Compound, Symmetry, System, observed, Method, Volume per atom [Å³/atom]
trigonal Al3P2Sb, "P3m1, no. 156", -, -, r²SCAN, 23.2
hexagonal WNbS2Se2, "P-6m2, no. 187", external pressure of 1.5 GPa, -, PBE+D3(BJ), 18.6
trigonal Co-Ni-Cu-Pd compound Co2Ni2CuPd, "P3m1, no. 156", -, -, GGA-PBE, 12.0
tetragonal KCoF3 (potassium cobalt fluoride), "P4/mmm, no. 123", -, KCoF3 (Pm-3m): volume = 13.49 Å³/atom (diffraction), GGA-PBEsol, 13.0
tetragonal SnWO5 (tin tungsten oxide), "I4mm, no. 107", -, -, GGA-PBE, 19.1
trigonal InBSbAs, "P3m1, no. 156", -, -, GGA-PBEsol, 21.2
cubic GaTa4Te4Se4, "F-43m, no. 216", -, "volume = 24.51 Å³/atom (295 K, diffraction)", GGA-PBEsol, 24.5
HfTiO4, P-421m, -, -, SevenNet-0 (machine-learned potential), 11.7
Sn6TeS2Se3, Cm, -, -, PET-OMAD-S (machine-learned potential), 27.0
TiFeH2, Cmmm, -2.4% biaxial strain in the (001) plane, unstrained TiFeH2 (P2/m): volume = 7.78 Å³/atom (diffraction), CHGNet 0.3.0 (machine-learned potential), 7.3
PbSiGe2, Cm, P1 order with 50% unlike pairs, -, GGA-PBE, 27.3
calcio-olivine (Ca2SiO4), -, "biaxial ε_∥ = -2%, (100) plane", unstrained Ca2SiO4 (Pnma): volume = 13.72 Å³/atom (diffraction), rigid-ion Morse (force field), 13.6
trigonal Hg6S3SeTe2, "P3m1, no. 156", -, -, Stillinger-Weber (force field), 28.1
CuAu-I ordered In0.5Ga0.5As, "P-4m2, no. 115", -, -, r²SCAN, 25.5
Lu, P63/mmc, at 6 GPa, Lu (P63/mmc) at ambient pressure: volume = 29.69 Å³/atom (diffraction), vdW-DF2, 27.0
orthorhombic ordered Hf0.25Ti0.75, "Imm2, no. 44", uniaxially strained by +2.4% along [100], -, PET-MAD-S 1.6 (machine-learned potential), 19.0
Cd3Cu4O7, Imm2, -, -, GGA-PBEsol, 11.4
SrTaSbO6, F-43m, -, -, GGA-PBEsol, 13.6
cubic ordered Cs0.5K0.5, "Pm-3m, no. 221", "biaxial ε_∥ = -3%, (001) plane", -, GGA-PBEsol, 88.5
rhombohedral ordered Cd0.625Zn0.375S0.125Se0.875, "R3m, no. 160", -, -, GGA-PBEsol, 25.6
tetragonal Ag2CdSnTe4 (silver cadmium tin telluride), "I-42m, no. 121", external pressure of 1 GPa, -, GGA-PBEsol, 32.1
orthorhombic TiSi (titanium silicide), "Cmmm, no. 65", -, -, r²SCAN, 14.4
monoclinic ordered Bi2S1.5Te1.5, "C2/m, no. 12", -, -, r2SCAN+rVV10, 31.4
rhombohedral ordered GeSb2Se1.5Te2.5, "R3m, no. 160", -, -, optB88-vdW, 29.8